First-principles data

compound; space group; case; theory; remark; result; experimental value
In₄As₃Sb; Amm2; -1.5% (001) biaxial strain; PBE; -; "total energy per atom referenced to zero strain 2.929 meV atom⁻¹; mean in-plane normal stress in the tension-positive convention -1.022 GPa"; -
KAuS; Cmcm; -2.4% [001] uniaxial strain; PBEsol; -; atomic volume 27 A^3/atom; unstrained KAuS (Cmcm): volume 26.89 Å³/atom (diffraction)
copper(II) selenide (CuSe); Cmcm; +1.6% (001) biaxial strain, out-of-plane dimension fixed; PBE; -; density of states N(E) averaged over approximately E_F ± 0.4 eV 0.388 states/eV per atom; -
Co₃Ni₃PdZn; P4mm; -0.5% (110) biaxial strain; CHGNet 0.3.0 (machine-learned potential); -; "total energy per atom referenced to zero strain 0.273 meV atom⁻¹; mean in-plane normal stress in the tension-positive convention -0.704 GPa"; -
Ga₂AlN₃; P3m1; +1% (0001) biaxial strain; PBE; -; atomic volume 12 A^3/atom; -
Sr₂RuPbO₆; I4/m; -; PBE; -; net magnetization 0.2 μB per atom; -
W2MoSi6; C222; -; PBEsol; -; "lattice constant a 4.579 Å; unit-cell parameter b 7.941 Å; unit-cell parameter c 6.598 Å; density 8.751 g/cm³; avg. NN distance r_NN 2.558 Å; minimum first-shell coordination distance d_min of Mo 2.565 Å"; -
β-InSe; P63/mmc; -; LDA; -; calculated minimum vertical band gap 0.288 eV; band gap 1.34 eV (12 K, photoluminescence)
W₄S₇Se; P3m1; +1% (0001) biaxial strain; PBE+D3(BJ); -; "hole conductivity effective mass (directional harmonic mean) 0.762 m₀; total energy per atom referenced to zero strain 3.079 meV atom⁻¹; mean in-plane normal stress in the tension-positive convention 2.851 GPa"; -
InGa₂BN₄; P3m1; -; PET-OMat-S (machine-learned potential); -; atomic volume 11 A^3/atom; -
Sb₄Se₃Te₃; P-1; +2% (001) biaxial strain, out-of-plane dimension fixed; PBE+D3(BJ); doubtful: it relaxed to a cell whose proportions differ from the given one's by over 8%; "total energy per atom referenced to zero strain 6.956 meV atom⁻¹; mean in-plane normal stress in the tension-positive convention 1.893 GPa"; -
La₂ScAlO₆; P2₁/c; -; PBEsol; -; average electron effective mass 2.34 m₀; -